{"formula": "NbV2C", "sg": "Cmcm, no. 63", "case": "(0 1 0) slab, 8.8 Å film", "xc": "r2SCAN", "D(E) averaged from about 0.2 eV below to about 0.2 eV above E_F [states/eV per atom]": 0.822}
{"formula": "Fe3Al2B2", "sg": "Cmmm, no. 65", "case": "(1 0 0) slab, 5.8 Å film", "xc": "r2SCAN", "remark": "doubtful", "surface energy γ [J m⁻²]": 2.63}
{"formula": "Ga5AlP4As2", "sg": "Cm, no. 8", "case": "(0 1 0) slab, 5.8 Å film", "xc": "PBEsol", "surface energy γ [J m⁻²]": 0.83}
{"formula": "Ga3Al5P5As3", "sg": "Cm", "case": "Cd substituting for Ga (site 3 of 3), 1 in 6", "xc": "r2SCAN", "ΔE_sub [eV]": 1.54}
{"formula": "Zr3Ag", "sg": "Pm-3n, no. 223", "case": "Cu atom occupying an Ag lattice site (Cu_Ag), 1 in 8", "xc": "HSE06", "D(E) averaged from about 0.4 eV below to about 0.4 eV above E_F [states/eV per atom]": 0.834}
{"formula": "Hf2TaSi2", "sg": "P4/mbm, no. 127", "case": "(1 0 0) slab, 6.8 Å film", "xc": "r²SCAN+rVV10", "D(E) averaged from about 0.2 eV below to about 0.2 eV above E_F [states/eV per atom]": 0.760}
{"formula": "Na2CoSnO4", "sg": "P2/m, no. 10", "case": "N atom occupying an O lattice site (N_O) (3-fold site), 1 in 16", "xc": "PBEsol", "net magnetic moment of the simulation cell (spin only) [Bohr magnetons]": 9, "largest on-site spin moment [Bohr magnetons]": 2.507}
{"formula": "BiGaSnTe", "sg": "R3m, no. 160", "case": "freestanding sheet, 2 layers", "xc": "r2SCAN", "remark": "doubtful", "E_vac − E_VBM [eV]": 3.97}
{"formula": "Cs2NaVF6", "sg": "R-3m", "case": "Pb substituting for V (site 1 of 2), 1 in 4", "xc": "PBEsol", "remark": "doubtful", "computed max. energy gap near E_F [eV]": 1.566}
{"formula": "β-B3Si", "case": "Au atom occupying a Si lattice site (Au_Si) (site 1 of 2), 1 in 16", "xc": "r2SCAN", "unit-cell parameter a [Å]": 8.396, "unit-cell parameter b [Å]": 12.68, "unit cell dimension c [Å]": 6.166, "average of the 2 shortest interatomic distances from the doping site [Å]": 2.139, "per-atom volume change ΔV/V_0 [%]": 0.706}
{"formula": "2H-TaSe2", "sg": "P63/mmc", "xc": "r²SCAN+D3(BJ)", "unit-cell parameter a [Å]": 3.447, "unit cell dimension c [Å]": 12.97, "experiment": "a = 3.436 Å (powder XRD)"}
{"formula": "YCo3Cu2", "sg": "P6/mmm", "case": "neutral B interstitial, 36-atom cell, from the pure elements", "xc": "HSE06", "remark": "doubtful: it includes the strain energy of another functional's geometry", "E_f [eV]": 1.50}
{"formula": "Mg3S2Se", "sg": "Cc, no. 9", "case": "neutral missing S atom (V_S) (site 2 of 2), 48-atom cell, from the pure elements", "xc": "WC", "remark": "doubtful: it includes the strain energy of another functional's geometry", "E_f [eV]": 4.14}
{"formula": "ilmenite-type LiNbO3", "sg": "R-3, no. 148", "case": "Pd atom occupying a Li lattice site (Pd_Li), 1 in 8", "xc": "LDA", "remark": "doubtful", "computed max. energy gap near E_F [eV]": 1.069, "experiment": "undoped LiNbO3 (R3c): band gap = 4.0 eV (approximate)"}
{"formula": "Ag2SnS2Se", "sg": "Cmc2_1, no. 36", "case": "(1 0 0) slab, 18.3 Å film", "xc": "HISS+SOC", "computed lowest direct bandgap [eV]": 1.964}
{"formula": "A15 Nb3Pt", "xc": "optB88-vdW", "D(E) averaged from about 0.4 eV below to about 0.4 eV above E_F [states/eV per atom]": 1.131}